First-principles data

According to r2SCAN+rVV10, Bi2CdS4 [Pnma, orthorhombic] has a net magnetization of 0.0 μB per atom.
At the DFT-r2SCAN level, VGeSb [P4/nmm] shows a calculated band gap of 0.0 eV.
At the r2SCAN+U level, Co4Fe5Ge3O16 [Cm, monoclinic] shows a cell volume per atom of 11 Å3/atom.
According to DFT-r2SCAN, CuCl2 [I-42d] has a maximum local magnetic moment of 0.53 Bohr magnetons, a magnetization of 0.00 T and a FM stabilisation energy against the most favourable competing order of -23.1 meV per magnetic atom. In the lab, CuCl2 (monoclinic layered, C2/m) shows an ordered moment of 0.5 μB (for Cu, 2 K, neutron powder diffraction).